Formula, Symmetry, Method, Remark, Average volume per atom [Å³ per atom], measured
WTiO5, Pmn2_1, PET-MAD-S 1.6 (machine-learned potential), -, 13.1, -
Si3Ge, P-4m2, Tersoff (force field), -, 20.6, -
RuCo, R-3m, SevenNet-l3i5 (machine-learned potential), -, 12.5, -
LuNiZnIn, F-43m, DFT (PBEsol), -, 16.9, -
Hg2Mg2STe3, Pmm2, DFT-LDA, -, 30.4, -
HgCsBr3, Pm-3m, PET-OMat-S (machine-learned potential), -, 36.8, volume = 38.42 Å³/atom (diffraction)
pyrochlore lanthanum hafnate, -, MACE-MPA-0 (machine-learned potential), -, 14.3, -
InAlN2, P4/mmm, DFT (PBEsol), -, 10.7, -
WSiGe, Pmmn, DFT (PBE), -, 14.5, -
HfTiSe4, Pc, DFT (PBEsol), -, 21.3, -
Au2SrGe2, Fmmm, PET-MAD-S 1.6 (machine-learned potential), -, 21.4, Au2SrGe2 (I4/mmm): volume = 21.05 Å³/atom (diffraction)
CuCo, P4/mmm, DFT (PBE), -, 11.6, -
PtSeTe, P3m1, DFT (PBE), -, 23.5, -
HfTa4NbN6, Cm, SevenNet-0 (machine-learned potential), -, 11.0, -
ZnAu3, Pm-3m, SevenNet-l3i5 (machine-learned potential), -, 17.2, ZnAu3 (Cmce): volume = 16.26 Å³/atom (diffraction)
Ta2Y5LaO14, C2/m, r2SCAN meta-GGA, -, 13.4, -
Td-tantalum iridium telluride, -, PET-OMAD-S+D3(BJ) (machine-learned potential), -, 23.8, -
SnSi3, P3m1, PET-OMat-S (machine-learned potential), -, 24.0, -
InGa5N6, Cm, DFT (PBE), -, 12.4, -
Al2GaInO6, Cm, SevenNet-0+D3(BJ) (machine-learned potential), -, 10.9, -
InGaAsN, Pmc21, PET-MAD-S 1.6 (machine-learned potential), -, 18.7, -
AlNaGe, P4/nmm, PET-OMat-S (machine-learned potential), -, 21.8, volume = 21.46 Å³/atom (diffraction)
Ir2MoNbSi2, Pmc2_1, DFT (PBE), doubtful, 14.8, -
cubic sodium tantalate, Pm-3m, DFT-LDA, -, 11.9, volume = 12.15 Å³/atom (diffraction)
SnSiO4, Cmmm, DFT (PBEsol), -, 10.0, -
AlCo2Ta, P4/mmm, EAM (force field), doubtful: it relaxed to a cell whose proportions differ from the given one's by over 8%, 14.1, -
Zr4CN3, C2/m, MACE-MPA-0 (machine-learned potential), -, 12.5, -
Al6WNb, P4/mmm, r2SCAN meta-GGA, -, 15.3, -
LuLa3O6, P3m1, DFT (PBE), -, 15.6, -
scandium aluminate, R3c, MACE-MPA-0 (machine-learned potential), -, 10.0, "ScAlO3 (Pnma): volume = 9.30 Å³/atom (293 K, diffraction)"
InAlSbAs, Pmm2, PBE+D3(BJ), -, 28.8, -
θ-tantalum nitride, -, DFT (PBEsol), -, 10.6, volume = 10.78 Å³/atom (diffraction)